{"formula": "Sc3Ru2", "sg": "P63/m", "xc": "DFT-PBE", "lowest optical phonon at the zone centre (negative if imaginary) [cm⁻¹]": 44.62}
{"formula": "CeMg", "sg": "Pm-3m", "case": "under uniaxial strain of +2.4% in the [001] direction", "xc": "DFT-PBEsol", "volume [Å³/atom]": 26.6, "expt.": "unstrained CeMg (Pm-3m): volume = 29.61 Å³/atom (diffraction)"}
{"formula": "ZnSe", "sg": "R3m", "xc": "DFT-PBEsol", "volume [Å³/atom]": 22.3, "expt.": "ZnSe (F-43m): volume = 22.55 Å³/atom (diffraction)"}
{"formula": "SnGeSi2O8", "sg": "P3", "xc": "DFT-r2SCAN", "lattice constant a [Å]": 5.192, "lattice constant c [Å]": 9.152, "density [g/cm³]": 2.918, "mean distance to the nearest neighbour [Å]": 1.648}
{"formula": "Ta3WC4", "sg": "P-1", "case": "C2/m ordered phase, 42% dissimilar pairs", "xc": "RPBE", "calculated band gap [eV]": 0.00}
{"formula": "AuInCl4", "sg": "C2/m", "case": "at 1 GPa", "xc": "DFT-HSE06", "calculated band gap [eV]": 2.24}
{"formula": "In8Te2Se3S3", "sg": "P3m1", "xc": "PBE+D3(BJ)", "remark": "without LO-TO splitting", "highest zone-center phonon [cm-1]": 255}
{"formula": "RuCo3Si8", "sg": "C2/m", "case": "at 6 GPa", "xc": "DFT-PBE", "volume [Å³/atom]": 13.0}
{"formula": "HfO2", "sg": "P42/nmc", "case": "+1.5% shear strain between [100] and [001]", "xc": "PET-OMAD-S (machine-learned potential)", "lowest optical phonon at the zone centre (negative if imaginary) [cm⁻¹]": 89.51}
{"formula": "NaLiSb2Se4", "sg": "Pmm2", "case": "+2% [001] uniaxial strain, lateral dimensions fixed", "xc": "DFT-PBE", "energy relative to the unstrained cell [meV/atom]": 0.872, "uniaxial stress, positive in tension [GPa]": 0.525}
{"formula": "4H-SiC", "xc": "DFT-PBEsol", "calculated smallest direct gap [eV]": 3.244, "expt.": "SiC (3C, F-43m): smallest direct gap = 6.0 eV (298 K)"}
{"formula": "Sr2Fe3O5", "sg": "P2/m", "xc": "PBE+U", "magnetic moment [μB/atom]": 0.00}
{"formula": "Sr2NiVO6", "sg": "P4/mmm", "xc": "DFT-PBEsol", "density [g/cm³]": 5.786, "mean distance to the nearest neighbour [Å]": 2.020, "lattice constant a [Å]": 3.838, "lattice constant c [Å]": 7.421, "mean distance from the Ni site to its 6 nearest neighbours [Å]": 1.909}
{"formula": "RuGe2", "sg": "Cmce", "case": "(001)-plane biaxial strain: -2%", "xc": "DFT-r2SCAN", "longest distance from Ge to its first shell of neighbours [Å]": 3.009, "strain normal to the (001) plane [%]": 3.193}
{"formula": "Gd4Ni2Sn5", "sg": "C2/m", "xc": "PBE+U", "largest spin moment on one atom [μB]": 6.950}
{"formula": "LaLuO3", "sg": "P63/mmc", "case": "at a pressure of 4 GPa", "xc": "DFT-PBEsol", "density [g/cm³]": 7.801, "mean distance to the nearest neighbour [Å]": 2.194, "shortest distance from Lu to another atom [Å]": 2.135}